[HSE06@PBE] ordered WS1.25Se0.75 [P3m1], point defect Mo_W (site 2 of 4), 1 in 12: calculated largest energy gap near the Fermi level = 0.937 eV, calculated gap between the highest occupied and lowest unoccupied levels = 0.937 eV
[mBJ] MgCdSi2As4 [I-4], Te substituting for As, 1 in 20: calculated largest energy gap near the Fermi level = 1.789 eV, calculated gap between the highest occupied and lowest unoccupied levels = 0.000 eV
[DFT (PBEsol)] potassium sodium niobium oxide K2NaNb3O9 [P3m1], point defect Cu_i^{×}, 30-atom cell: calculated largest energy gap near the Fermi level = 0.636 eV, calculated gap between the highest occupied and lowest unoccupied levels = 0.000 eV
[hybrid DFT (HSE06)] diaspore (HAlO2): calculated largest energy gap near the Fermi level = 7.871 eV, calculated gap between the highest occupied and lowest unoccupied levels = 7.871 eV
[DFT (PBE)] chalcopyrite CdGeAs2, point defect Sn_Ge, 1 in 8 (remark: doubtful: the k-points may have missed a band edge, or a crossing of bands): calculated largest energy gap near the Fermi level = 0.218 eV, calculated gap between the highest occupied and lowest unoccupied levels = 0.218 eV; vs experiment: undoped CdGeAs2 (I-42d): band gap = 0.53 eV
[revPBE+D3(BJ)] Sr2ZnN2 [I4/mmm]: calculated largest energy gap near the Fermi level = 0.904 eV, calculated gap between the highest occupied and lowest unoccupied levels = 0.904 eV
[LAK] Mg4AsBr3Cl2 [P31m], point defect Te_Br, 1 in 9: calculated largest energy gap near the Fermi level = 1.524 eV, calculated gap between the highest occupied and lowest unoccupied levels = 0.897 eV
[DFT (r2SCAN)] lithium bromide LiBr [P6_3/mmc], point defect V_Li^{×}, 48-atom cell: calculated largest energy gap near the Fermi level = 5.794 eV, calculated gap between the highest occupied and lowest unoccupied levels = 0.000 eV; vs experiment: undoped LiBr (rock salt, Fm-3m): band gap = 7.6 eV (mostly low-temperature values)